First-principles data

HSE03 gives gamma-TeO$_{2}$ a calculated band gap of 3.8 eV. As measured, TeO2 (P41212) has an optical gap of 3.69 eV (from a Tauc plot for an indirect gap, at room temperature, by diffuse reflectance, on a powder).
PBE predicts that a neutral vacant molybdenum site (VMo) in vacancy-ordered double perovskite Cs$_{2}$MoCl$_{6}$ (36-atom cell) has a density of states within about 0.4 eV of the Fermi level of 0.763 states/eV per atom, a spin polarisation near the Fermi level of 48.58 %, a net spin moment of the cell of 2.006 μB and a largest spin moment on one atom of 0.602 μB.
PBE predicts that the orthorhombic MnZnPd$_{2}$ (110) surface (space group Pmmm) (4.5 Å film) has a work function of 4.5 eV.
PBE gives scandium replacing tantalum (ScTa) (site 2 of 2) in monoclinic Hf$_{2}$Ta$_{2}$NbC$_{5}$ (space group Cm) (1 in 6) (remark: doubtful: it relaxed to a cell whose proportions differ from the given one's by over 8%) a substitution energy of -0.5 eV.
LDA predicts that a two-dimensional crystal of 1T-TiSSe (space group P3m1) (2 layers) (remark: doubtful) has a work function of 5.7 eV.
PBEsol predicts that a neutral vacant tellurium site (VTe) in monoclinic GeTe (space group Cm) (under -1.6% of biaxial strain in the (10-10) plane, 32-atom cell, Ge-rich) has a formation energy of 2.0 eV.
PBE predicts that the (0001) surface of Rh2O3 (space group R-3c) (9.2 Å film) has a calculated band gap of 0.5 eV. Measurements on bulk Rh2O3 (corundum, R-3c) find an optical gap of 1.22 eV (298 K, indirect, reflectance).
r2SCAN predicts that a two-dimensional crystal of PtPdSe$_{2}$Te$_{2}$ has a lattice constant a of 5.871 Å, a lattice constant b of 6.120 Å, a mean distance to the nearest neighbour of 2.500 Å, a height between the outermost atoms of 1.617 Å and a mean distance from Te to its 3 nearest neighbours of 2.584 Å.
MACE-MPA-0 (machine-learned potential) predicts that rhombohedral MoSiC$_{2}$ (space group R3m) has a volume of 12 Å³ per atom.
PBEsol predicts that Na2Ag2TeSe (space group P4mm) has a bulk modulus of 36 GPa.
rev-vdW-DF2 predicts that orthorhombic NiAl$_{2}$O$_{4}$ (space group Fddd) (remark: doubtful) has a density of states within about 0.4 eV of the Fermi level of 0.417 states/eV per atom and a spin polarisation near the Fermi level of -99.84 %.
PBEsol gives the orthorhombic RhCo (010) surface (space group Amm2) (5.5 Å film) a work function of 5.0 eV.
revPBE predicts that the half-Heusler YAuPb (110) surface (7.1 Å film) (remark: doubtful: it includes the strain energy of another functional's geometry) has a surface energy of 0.8 J/m².
r2SCAN predicts that a neutral vacant strontium site (VSr) (site 2 of 2) in triclinic Sr$_{3}$P$_{4}$ (space group P1) (28-atom cell) has a mean outward shift of the defect site's first shell of neighbours of 0.023 Å and a largest shift of a host atom of 0.157 Å.
r2SCAN predicts that the β-LiGaO$_{2}$ (100) surface (8.1 Å film) has a surface energy of 1.5 J/m².
PBEsol predicts that a sheet of GaTe has an electron affinity of 3.8 eV.
PBE+D3 predicts that a neutral vacant zinc site (VZn) in trigonal MgCdZnO$_{3}$ (space group P3m1) (24-atom cell, from the pure elements) (remark: doubtful: it includes the strain energy of another functional's geometry) has a formation energy of 5.5 eV.
r2SCAN+D3(BJ)-ATM+SOC gives the orthorhombic PtAgCuZn (110) surface (space group Pmm2) (6.7 Å film) (remark: doubtful: it includes the strain energy of another functional's geometry) a surface energy of 1.4 J/m².
PBE predicts that S substituting for Cl (next to 2 Ti) in a sheet of ZnTiO2Cl2 (1 in 8) has a lattice constant a of 3.376 Å, a lattice constant b of 3.740 Å, a height between the outermost atoms of 5.457 Å, a mean distance from the doped site to its 2 nearest neighbours of 2.484 Å and a change in area per atom of 0.315 %.
PBEsol predicts that the (010) surface of TiPdSi2 (space group Pmc21) (4.8 Å film) has a surface energy of 1.4 J/m².
r2SCAN predicts that YAgMg (space group P31m) has a density of states within about 0.4 eV of the Fermi level of 0.809 states/eV per atom.
PET-OMAD-S (machine-learned potential) predicts that the half-Heusler ScAuSn (110) surface (space group F$\bar{4}$3m) (6.8 Å film) has a surface energy of 1.4 J/m².
PBEsol predicts that Ca substituting for Sc in ScGaN2 (space group R-3m) (14.3% Ca) has a calculated widest gap near the Fermi level of 1.569 eV and a calculated gap between filled and empty levels of 0.000 eV.
PBE predicts that the trigonal AgInSn (11$\bar{2}$0) surface (space group P3m1) (6.8 Å film) has a mean distance to the nearest neighbour of 2.873 Å, a distance between the film's outermost nuclei of 5.426 Å and a shortest distance between two atoms of 2.811 Å.
PBEsol gives tantalum replacing niobium (TaNb) in Cr3Si-type Nb$_{3}$Pt (1 in 24) a lattice constant a of 5.128 Å, a mean distance from the doped site to its 14 nearest neighbours of 2.978 Å and a change in volume per atom of 0.034 %.
PBEsol gives the (110) facet of thortveitite (Sc$_{2}$Si$_{2}$O$_{7}$) (15.2 Å film) an electron affinity of 3.1 eV.
HSE06 gives the NaCl-type SrO (001) surface (7.8 Å film) an electron affinity of 1.2 eV. When SrO (Fm-3m) is measured, the electron affinity is 1 eV.
PBE gives a neutral Sb-on-Bi antisite in Bi3Sb5 (space group R3m) (32-atom cell) (remark: doubtful: the k-points may have missed a band edge, or a crossing of bands) a calculated gap between filled and empty levels of 0.033 eV.
PBEsol gives the monoclinic W$_{2}$MoSi$_{6}$ (100) surface (space group C2/m) (7.8 Å film) a work function of 4.5 eV.
AM05 predicts that the rhombohedral MnZn$_{4}$Se$_{5}$ (11$\bar{2}$0) surface (space group R3m) (6.1 Å film) has a magnetic moment of 0.5 μB per atom.
PBEsol gives bismuth replacing lead (BiPb) in rhombohedral PbF$_{2}$ (space group R$\bar{3}$m) (under -3% of biaxial strain in the (111) plane, 25% Bi) a net spin moment of the cell of 0.968 μB and a largest spin moment on one atom of 0.279 μB.
r2SCAN predicts that the cubic AlAs (001) surface (space group Pa$\bar{3}$) (13.9 Å film) has a mean distance to the nearest neighbour of 2.398 Å, a distance between the film's outermost nuclei of 12.43 Å and a shortest distance between two atoms of 2.365 Å.